| compound | space group | method | result | expt. |
|---|---|---|---|---|
| Pd7Cu | Fm-3m | DFT-r2SCAN | μ0M 0.18 T; spin polarisation at the Fermi level -25 % | - |
| 3R-NbSe2 | R3m | r2SCAN+rVV10 | μ0M 0.15 T; spin polarisation at the Fermi level -70 % | - |
| Sr2ZrIrO6 | I4/m | DFT-r2SCAN | μ0M 0.089 T; spin polarisation at the Fermi level -100 % | - |
| Ba(O2)3 | C2/c | DFT-r2SCAN | μ0M 0.41 T | - |
| Ti3W | Fm-3m | DFT-r2SCAN | μ0M 0.38 T; spin polarisation at the Fermi level 16 % | - |
| NiCoRhO4 | P4_122 | r2SCAN+U | μ0M 0.31 T; spin polarisation at the Fermi level -100 % | - |
| MnAu2Zn | Fm-3m | DFT-r2SCAN | μ0M 0.78 T; spin polarisation at the Fermi level -23 % | MnAu2Zn (B2, Pm-3m): saturation moment per atom 1.15 μB |
| Mn4Al11 | P-1 | DFT-r2SCAN | μ0M 0.12 T; spin polarisation at the Fermi level 10 % | - |
| AgVP2Se6 | P1 | r2SCAN+rVV10 | μ0M 0.099 T | AgVP2Se6 (C2): saturation moment per atom 0.15 μB (isothermal magnetization) |